DFT-PBEsol predicts that half-Heusler NiHfSi has a bulk elastic modulus of 168 GPa.
PET-MAD-S 1.6 (machine-learned potential) predicts that a sheet of TiZrSe2Te2 (under an in-plane biaxial strain of +0.75%) has a strain energy of 1.006 meV per atom and an average in-plane stress (tensile positive) of 0.512 N/m.
revPBE+D3(BJ) predicts that AgK5Se3 in P-62m has a ΔEf of -0.8 eV per atom.
PET-OMat-S+D3(BJ) (machine-learned potential) gives InS in R3m a V/N of 26 A^3/atom. As measured, InS (Pnnm) has a volume of 23.29 Å³/atom (diffraction).
DFT-PBE gives SnSb in P4/mmm (uniaxially strained by -0.75% along [110]) an a of 3.085 Å, a length of lattice vector c of 6.230 Å, a mass per unit volume of 6.734 g/cm3, an avg. NN distance rNN of 3.085 Å, a shortest Sb–X distance (X in the first shell) of 3.085 Å and a distance from Sb to its farthest first-shell neighbor of 3.115 Å. In experiments on unstrained SnSb (B1, Fm-3m), the density is 6.94 g/cm³.
DFT-PBEsol predicts that Al2GaInN4 in P-42m has a calculated minimum direct band gap of 2.054 eV.
DFT-PBE gives Pb2ZrTiO6 in R3m (-0.5% biaxial strain in the (0001) plane) a V/N of 14 A^3/atom.
PBE+D3(BJ) gives GaNaCs2F6 in Fm-3m a calculated bandgap of 6.0 eV.
MACE-MPA-0+D3(BJ) (machine-learned potential) predicts that TiZrBa2O6 in Pmm2 has a ΔEf of -3.4 eV per atom.
MACE-MPA-0 (machine-learned potential) gives CdZnS2 in Cm a V/N of 23 A^3/atom.
MACE-MPA-0 (machine-learned potential) gives TlAgSe2 in P3m1 (remark: without LO-TO splitting) an ω_max(Γ) of 154 1/cm.
DFT-PBEsol predicts that NiAgSi4 in P4/mmm (-3% biaxial strain in the (001) plane) has a near-Fermi-level density of states (DOS, window half-width ≈ 0.2 eV) of 0.390 states/eV per atom, a strain energy of 8.328 meV per atom and an average in-plane stress (tensile positive) of -2.234 GPa.
PET-OMat-S (machine-learned potential) gives cubic perovskite TaKO3 ((001) biaxial strain, ε = -3.6%) a strain energy of 54.75 meV per atom and an average in-plane stress (tensile positive) of -20.37 GPa.
DFT-PBE gives Sn2ZrBa3O9 in Cmmm a V/N of 15 A^3/atom.
DFT (LDA) predicts that h-BN in P6_3/mmc has a V/N of 9 A^3/atom. In experiments on it, the volume is 9.04 Å³/atom (diffraction).
WC gives Pt3Co3FeMn in R-3m a magnetization M of 1.5 μ_B/atom.
DFT-PBE gives Ta2CN in P-6m2 (-1.2% uniaxial strain along [0001]) (remark: without LO-TO splitting) an ω_max(Γ) of 688 1/cm.
DFT-PBE predicts that VMgPCl in P4/mmm (same cell size and shape as MgVPBr) has a magnetization M of 0.0 μ_B/atom.
DFT-PBE predicts that spinel Co3S4 has a V/N of 14 A^3/atom. Measurements on it find a volume of 14.84 Å³/atom (diffraction).
DFT-PBE gives ordered AlP0.25As0.75 in Amm2 ((001) biaxial strain, ε = +0.75%) an a of 4.047 Å, a b of 8.091 Å, a length of lattice vector c of 11.27 Å, a mass per unit volume of 3.273 g/cm3, an avg. NN distance rNN of 2.444 Å and a shortest Al–X distance (X in the first shell) of 2.417 Å.
rev-vdW-DF2 predicts that CdSnO2 in Cm (same cell size and shape as SnGeO2) has an avg. NN distance rNN of 2.237 Å and an average nearest-neighbor distance at the 2-coordinate Cd site of 2.296 Å.
DFT-PBE predicts that K2PdCl6 in Fm-3m (remark: doubtful) has a harmonic average of the effective mass of holes over crystal directions of 1.636 m0.
DFT-PBE gives Nb3AsP2 in Cm ((001) biaxial strain, ε = +1.5%) a near-Fermi-level density of states (DOS, window half-width ≈ 0.4 eV) of 0.298 states/eV per atom, a strain energy of 6.542 meV per atom and an average in-plane stress (tensile positive) of 4.350 GPa.
PET-OMat-S (machine-learned potential) predicts that Al2Co in P-3m1 has a modulus of rigidity (Hill average) of 51.22 GPa, a modulus of elasticity (Hill average) of 133.9 GPa, an elastic stiffness coefficient c11 of 179.9 GPa, an elastic stiffness coefficient c12 of 102.8 GPa, an elastic stiffness coefficient c13 of 52.02 GPa and an elastic stiffness coefficient c33 of 272.5 GPa.